First-principles data

Formula, Space group, Case, observed, Theory, Remark, Result
IrPtSi₂, "P2₁/m, monoclinic", +2% biaxial strain parallel to (010), -, PBE, -, distance from Ir to its farthest first-shell neighbor 3.064 Å; εzz (z normal to the (010) plane) -1.892 %
Zn2SSe, P3m1, -, -, PBEsol, -, lattice constant a 3.881 Å; c 6.379 Å; mass density 4.825 g/cm^3; mean nearest-neighbor separation 2.352 Å; min. Zn–1NN distance 2.321 Å; distance from Zn to its farthest first-shell neighbor 2.446 Å
CoNiSi₄, "P4/mmm, tetragonal", -, -, CHGNet 0.3.0 (machine-learned potential), -, mean atomic volume 13.1 Å³ per atom
ZrSi₅N₈, "Pm, monoclinic", -2.4% biaxial strain parallel to (100), -, CHGNet 0.3.0 (machine-learned potential), -, E_strain 9.160 meV/atom; average in-plane stress (σxx + σyy)/2 (tensile > 0) -5.617 GPa
Cu3Sn, P63/mmc, -, "Cu3Sn (orthorhombic Cu3Ti type, Pmmn): density = 8.9 g/cm³", r2SCAN, -, lattice constant a 5.537 Å; mass density 9.129 g/cm^3; mean nearest-neighbor separation 2.610 Å; min. Sn–1NN distance 2.724 Å; distance from Sn to its farthest first-shell neighbor 2.771 Å
In₄GaSb₅, "R3m, rhombohedral", -, -, PET-OMat-S (machine-learned potential), -, mean atomic volume 35.3 Å³ per atom
CuCoPtNi, Pmmm, -, -, PBEsol, -, electronic density of states near the Fermi level (within about 0.2 eV) 1.365 states/eV per atom; average band velocity magnitude at EF 2.302 10⁵ m/s; spin polarization near EF -68.68 %; maximum local spin moment 1.897 μB
TiO₂, "Pca2₁, orthorhombic", fixed HfO₂ cell, -, LDA, -, mean bond length between the Ti site and its 7 nearest neighbours 2.135 Å
ZnO, -, +1.5% biaxial strain parallel to (112̄0), "unstrained ZnO (P63mc): density = 5.6 g/cm³ (pigment); unstrained ZnO (wurtzite, P63mc): a = 3.249, c = 5.207 Å (300 K)", PBE, -, lattice constant a 3.312 Å; c 5.386 Å; mass density 5.367 g/cm^3; mean nearest-neighbor separation 2.012 Å; min. Zn–1NN distance 2.012 Å; distance from Zn to its farthest first-shell neighbor 2.023 Å
InGaPAs, "P4̄m2, tetragonal", -2.4% biaxial strain parallel to (110), -, PBE, -, εzz (z normal to the (110) plane) 2.264 %
HfSnTe₄, "Imma, orthorhombic", -, -, r2SCAN, -, mass density 6.689 g/cm^3; mean nearest-neighbor separation 2.907 Å; lattice constant a 7.966 Å; cell parameter along the b axis 8.336 Å; c 12.08 Å; mean bond length between the Te site and its 3 nearest neighbours 2.944 Å
Ti₈CN₃, "C222, orthorhombic", at 8 GPa, -, LDA, -, electronic density of states near the Fermi level (within about 0.4 eV) 0.504 states/eV per atom
Cs₄PtPdF₁₂, "R3̄m, rhombohedral", -, -, PET-MAD-S 1.6 (machine-learned potential), -, mean atomic volume 20.3 Å³ per atom
γ-MoNi₃, -, strained +1.5% in shear between [010] and [001], -, RPBE, -, electronic density of states near the Fermi level (within about 0.2 eV) 0.864 states/eV per atom; E_strain 0.820 meV/atom; tangential stress 1.428 GPa
BaI₂, "R3̄m, rhombohedral", -, -, optB88-vdW, without LO-TO splitting, highest optical phonon frequency at Γ 114 cm-1
BiAlO₃, "R3c, rhombohedral", fixed BiFeO₃ cell, -, HSE06, -, computed minimum direct energy gap 4.245 eV
SiO2, P6222, -2.4% biaxial strain in the (10-10) plane, unstrained SiO2 (P6222): volume = 13.23 Å³/atom (diffraction), PBEsol, -, mean atomic volume 13.7 Å³ per atom
La3MnNi2Si7, Amm2, -, -, PBE, -, enthalpy of formation -0.66 eV atom⁻¹
bcc Cu, -, at 9 GPa, -, GFN1-xTB (tight binding), -, enthalpy difference with respect to the hcp phase 25.44 meV/atom
Mg₃Zn₅S₇Se, "P3m1, trigonal", +1% biaxial strain parallel to (112̄0), -, PBEsol, -, lattice constant a 3.906 Å; c 25.74 Å; mass density 3.466 g/cm^3; mean nearest-neighbor separation 2.364 Å; min. Mg–1NN distance 2.411 Å; distance from Mg to its farthest first-shell neighbor 2.468 Å
Mn₂FeNi, "P4/mmm, tetragonal", "uniaxial [110] strain of -2.25%, laterally clamped", -, PBE, -, computed bandgap 0.00 eV
Sn2SeTe, P4/mmm, +0.75% biaxial strain in the (100) plane, -, PBEsol, -, E_strain 0.967 meV/atom; average in-plane stress (σxx + σyy)/2 (tensile > 0) 0.726 GPa
HfTi₃Si₄, "Pm, monoclinic", +2.4% biaxial strain parallel to (001), -, PBE, -, distance from Si to its farthest first-shell neighbor 2.854 Å; εzz (z normal to the (001) plane) -1.966 %
GaAl₃O₆, "R3, rhombohedral", +1.5% biaxial strain parallel to (0001), "GaAl3O6 (alloy, R-3c): band gap = 7.88 eV (film, XPS energy-loss onset)", PBEsol, -, computed minimum direct energy gap 4.803 eV
CdMgTe₂, "P4̄m2, tetragonal", -, -, PBE, -, electron effective mass 0.12 m0
Ti₂VCN₂, "C2, monoclinic", ordered variant in C2, -, PBEsol, -, mass density 5.616 g/cm^3; mean nearest-neighbor separation 2.046 Å; lattice constant a 5.145 Å; cell parameter along the b axis 8.877 Å; c 5.129 Å; lattice parameter β (conventional cell) 109.5 degrees
hexagonal YPdAl, "P6̄2m, hexagonal", -2% biaxial strain parallel to (112̄0), -, PBEsol, -, electronic density of states near the Fermi level (within about 0.2 eV) 0.709 states/eV per atom
BaSrCr₂O₆, "Fm3̄m, cubic", -, -, PBEsol, -, net spin moment 0.00 μB/atom
Be₃Zn₃S₄Se₂, "Cm, monoclinic", +0.5% uniaxial strain parallel to [001], -, HSE06@PBE, -, computed bandgap 3.93 eV
HfNbCN, "P3m1, trigonal", -, -, PET-MAD-S 1.6 (machine-learned potential), -, bulk modulus B0 272 GPa
MgSnGe₂As₄, "Cm, monoclinic", -, -, r2SCAN, -, enthalpy of formation 0.10 eV atom⁻¹
SrSnTe3, P63/mmc, -, -, PBEsol, -, mass density 5.960 g/cm^3; mean nearest-neighbor separation 3.143 Å; lattice constant a 7.731 Å; c 6.343 Å; mean bond length between the Te site and its 2 nearest neighbours 3.003 Å